Calculated properties

| Formula | Symmetry | Case | Method | Remark | Result | experiment |
|---|---|---|---|---|---|---|
| Ni1 Sb1 Te1 | Pmn21, No. 31 | (010) face, terminated by Sb over Sb | r2SCAN | - | work function 4.41 eV | - |
| NdAu3Al7 | R-3c | (10-11) surface, ending in AuAl over Nd and, on the other side, ending in Al over Al, AuAl and Al | r2SCAN | - | mean surface energy 1.36 J/m²; mean tensile surface stress averaged over directions 0.5 N/m | - |
| Tutton salt Tl2Zn(SO4)2·6H2O | - | (001) face, terminated by H (out of OH2) over a half layer of H, OH (out of OH2), 2 O, H, Tl, O, SH, O, O, H, ZnO2, H, O, O, SH, O, Tl, H, 2 O, OH2, 2 H, OH2 and 2 O, from the bulk band edges | HSE06 | - | electron affinity 1.31 eV | - |
| CsCl-type NiAl | - | (100) face, terminated by a half layer of Ni over Al | r2SCAN | - | work function 4.51 eV | NiAl (CsCl structure (B2), Pm-3m): work function = 4.81 eV ((110) face, photoemission low-energy cutoff) |
| hafnon (HfSiO4) | - | Hf-site Y complexed with O-site F (YHf–FO) | HSE06 | the host may rearrange around F_O–Y_Hf(-2); the host may rearrange around F_O(-1) | binding energy (positive if they attract) (Fermi level at the conduction band's bottom) -0.11 eV | - |
| Al1 As3 In2 | I-4m2, No. 119 | As self-interstitial (As_{i}) | r2SCAN+rVV10 with HSE06 band edges | - | transition level above valence band (+2/+1) 0.10 eV; transition level below conduction band (+2/+1) 1.02 eV; transition level above valence band (+1/0) 0.45 eV; transition level below conduction band (+1/0) 0.67 eV | - |
| LaCo2As2 | I4/mmm | (001) surface, ending in half a plane of La over As | r2SCAN | - | tensile surface stress averaged over directions 0.6 N/m | - |
| α-GeTe | R3m, No. 160 | Cu interstitial defect (Cu_{i}) | HSE06 | - | transition level above valence band (+1/0) 0.73 eV; transition level below conduction band (+1/0) 0.00 eV | - |
| S2 Sn1 Sr1 | P21/c, No. 14 | (001) face, terminated by S over Sn, from the bulk band edges | HSE06 | - | ionization potential 4.41 eV | - |
| Ba2Al2O5 | Imma | O vacancy, site 4c at 0.25 0.25 0.25 | r2SCAN with HSE06 band edges | further charges may be stable; The perfect crystal gains by a distortion that a defect or a carrier set off in another calculation, so it is probably unstable at 0 K, and these numbers are for the undistorted form; From another starting structure this defect rearranged the whole cell, so a lower form exists, its energies are upper limits, and its levels may be wrong | zero phonon line (electron capture at charge +2) 2.27 eV; relaxation energy (electron capture at charge +2) 1.51 eV; mean phonon energy (electron capture at charge +2) 43 meV; lower bound on the Huang Rhys factor (electron capture at charge +2) 35.5; classical barrier to nonradiative capture (electron capture at charge +2) 0.10 eV; emission peak if radiative (electron capture at charge +2) 0.76 eV | - |
| SbAs3Se6 | P21/m | interstitial H | HSE06 | - | transition level above valence band (+1/-1) 0.76 eV; transition level below conduction band (+1/-1) 0.18 eV | - |
| Ga1 In1 O4 Zn1 | P2/m, No. 10 | In monovacancy complexed with Zn-site Mg (VIn–MgZn), ordered alloy structure | PBE0 | Mg_Zn–v_In(-3) can rearrange into a lower defect; Mg_Zn–v_In can rearrange into a lower defect | binding energy (positive if they attract) (Mg_Zn(0) + v_In(-3) → Mg_Zn–v_In(-3)) -0.04 eV | - |